## Cd₃Mg₃S₄Se₂ (No. 156), biaxially strained by +3% in the (0001) plane
HSE06 hybrid DFT results
cell parameter a: 4.283 Å
c: 19.67 Å
calculated density: 3.700 g/cm3
mean distance to the closest neighbouring atom: 2.549 Å
shortest Mg–neighbor distance in the first coordination shell: 2.457 Å
maximum distance from Mg to its first-shell neighbors: 2.595 Å

## strontium platinum gallium silicide SrPtGa₂Si (No. 107), under 10 GPa
r2SCAN meta-GGA results
cell parameter a: 4.152 Å
c: 10.45 Å
calculated density: 8.298 g/cm3
mean distance to the closest neighbouring atom: 2.553 Å

## ordered Ta₀.₅Nb₀.₅O₂ (No. 31), under 5 GPa
r2SCAN meta-GGA results
cell parameter a: 2.881 Å
b: 9.853 Å
c: 4.902 Å
calculated density: 8.062 g/cm3
mean distance to the closest neighbouring atom: 1.984 Å
shortest Ta–neighbor distance in the first coordination shell: 1.947 Å

## PtSSe (No. 156), uniaxially strained by -0.5% along [11-20]
r2SCAN+D3(BJ) results
cell parameter a: 3.635 Å
c: 20.85 Å
calculated density: 8.551 g/cm3
mean distance to the closest neighbouring atom: 2.442 Å
shortest S–neighbor distance in the first coordination shell: 2.404 Å
maximum distance from S to its first-shell neighbors: 2.419 Å

## C₄H₁₆Cl₆N₂Pt (No. 71), under 8 GPa
HSE06+D3 results
cell parameter a: 6.443 Å
b: 9.785 Å
c: 8.900 Å
calculated density: 2.959 g/cm3
mean distance to the closest neighbouring atom: 1.358 Å
shortest C–neighbor distance in the first coordination shell: 1.079 Å

## platinum vanadium sulfide PtV₂S₆ (No. 12), under 3 GPa
r2SCAN+D3(BJ) results
cell parameter a: 11.28 Å
b: 3.035 Å
c: 9.432 Å
calculated density: 5.499 g/cm3
mean distance to the closest neighbouring atom: 2.333 Å
shortest V–neighbor distance in the first coordination shell: 2.342 Å

## Ti₂CoAl₅ intermetallic (No. 12)
r2SCAN meta-GGA results
cell parameter a: 9.529 Å
b: 5.596 Å
c: 5.468 Å
calculated density: 4.027 g/cm3
mean distance to the closest neighbouring atom: 2.734 Å
conventional unit-cell parameter β: 125.0 degrees

## C12H9NOS2 (P21/c)
r2SCAN+D3(BJ) results
cell parameter a: 6.816 Å
c: 21.92 Å
calculated density: 1.532 g/cm3
mean distance to the closest neighbouring atom: 1.204 Å
conventional unit-cell parameter β: 93.40 degrees
shortest H–neighbor distance in the first coordination shell: 1.076 Å

## Sc₈Fe₃RuPd₄ intermetallic (No. 139), under 12 GPa
r2SCAN meta-GGA results
cell parameter a: 6.263 Å
c: 12.46 Å
calculated density: 7.163 g/cm3
mean distance to the closest neighbouring atom: 2.668 Å
shortest Sc–neighbor distance in the first coordination shell: 2.632 Å
maximum distance from Sc to its first-shell neighbors: 3.312 Å

## platinum palladium selenide Pt₃PdSe₈ (No. 166)
r2SCAN+D3(BJ) results
cell parameter a: 7.378 Å
c: 17.08 Å
calculated density: 8.189 g/cm3
mean distance to the closest neighbouring atom: 2.506 Å

## C2N4O4Te3 (C2/c), +2% uniaxial strain along [100]
HSE06+D3 results
cell parameter a: 14.62 Å
b: 9.122 Å
c: 9.235 Å
calculated density: 3.525 g/cm3
mean distance to the closest neighbouring atom: 1.506 Å
shortest N–neighbor distance in the first coordination shell: 1.226 Å

## C4H3BrN2 (P21/c)
rVV10 results
cell parameter a: 6.056 Å
b: 12.61 Å
c: 7.170 Å
calculated density: 2.186 g/cm3
mean distance to the closest neighbouring atom: 1.255 Å
conventional unit-cell parameter β: 118.0 degrees
experiment: a = 6.137 Å (single crystal, 193 K, single-crystal X-ray diffraction, on the paper's own axes)

## Al3N2As (Cmc21)
HSE06 hybrid DFT results
cell parameter a: 10.28 Å
b: 5.805 Å
c: 5.373 Å
calculated density: 3.808 g/cm3
mean distance to the closest neighbouring atom: 1.996 Å
shortest N–neighbor distance in the first coordination shell: 1.903 Å

## SrNiO₃ (strontium nickelate) (No. 186)
HSE06 hybrid DFT results
cell parameter a: 5.405 Å
c: 4.778 Å
calculated density: 5.338 g/cm3
mean distance to the closest neighbouring atom: 2.003 Å
shortest O–neighbor distance in the first coordination shell: 1.844 Å
maximum distance from O to its first-shell neighbors: 1.859 Å

## La₄PdAg₃ intermetallic (No. 25), biaxially strained by +1.5% in the (001) plane
r2SCAN meta-GGA results
cell parameter a: 4.100 Å
b: 4.966 Å
c: 11.12 Å
calculated density: 7.230 g/cm3
mean distance to the closest neighbouring atom: 3.047 Å
shortest La–neighbor distance in the first coordination shell: 2.983 Å

## Pt₄NiCu₅ intermetallic (No. 123), biaxially strained by -1% in the (001) plane
r2SCAN meta-GGA results
cell parameter a: 2.721 Å
c: 17.54 Å
calculated density: 14.80 g/cm3
mean distance to the closest neighbouring atom: 2.584 Å
shortest Cu–neighbor distance in the first coordination shell: 2.456 Å
maximum distance from Cu to its first-shell neighbors: 3.054 Å

## TiAg₃ intermetallic (No. 225)
r2SCAN meta-GGA results
cell parameter a: 6.473 Å
calculated density: 9.098 g/cm3
mean distance to the closest neighbouring atom: 2.803 Å

## ZrNiSi3 (Cmmm), at 12 GPa
r2SCAN meta-GGA results
cell parameter a: 3.795 Å
b: 19.95 Å
c: 3.691 Å
calculated density: 5.567 g/cm3
mean distance to the closest neighbouring atom: 2.283 Å
shortest Si–neighbor distance in the first coordination shell: 2.125 Å

## strontium uranium copper sulfide Sr₂UCu₂S₅ (No. 12)
DFT (PBEsol) results
cell parameter a: 12.89 Å
b: 3.902 Å
c: 9.166 Å
calculated density: 5.636 g/cm3
mean distance to the closest neighbouring atom: 2.454 Å
conventional unit-cell parameter β: 116.4 degrees

## AgCu3Sn3 (I4mm)
DFT (PBEsol) results
remark: doubtful: the k-mesh, or the interpolation on it, may be too coarse
cell parameter a: 3.199 Å
c: 24.60 Å

## SrMg₂Hg₆ intermetallic (No. 71), biaxially strained by +1.2% in the (001) plane
r2SCAN meta-GGA results
cell parameter a: 3.919 Å
b: 8.416 Å
c: 13.80 Å
calculated density: 9.774 g/cm3
mean distance to the closest neighbouring atom: 2.932 Å
shortest Hg–neighbor distance in the first coordination shell: 2.850 Å

## LaSH (P-6m2)
HSE06 hybrid DFT results
cell parameter a: 3.995 Å
c: 3.936 Å
calculated density: 5.249 g/cm3
mean distance to the closest neighbouring atom: 2.548 Å
shortest H–neighbor distance in the first coordination shell: 2.306 Å
maximum distance from H to its first-shell neighbors: 2.306 Å

## SnPbZnMgTe₄ (No. 10)
r2SCAN meta-GGA results
cell parameter a: 7.539 Å
b: 4.327 Å
c: 7.581 Å
calculated density: 6.587 g/cm3
mean distance to the closest neighbouring atom: 3.005 Å
conventional unit-cell parameter β: 109.3 degrees

## CdS (cadmium sulphide) (No. 136)
DFT (PBEsol) results
cell parameter a: 7.098 Å
c: 4.154 Å
calculated density: 4.586 g/cm3
mean distance to the closest neighbouring atom: 2.500 Å
experiment: CdS (hexagonal, P63mc): density = 4.8 g/cm³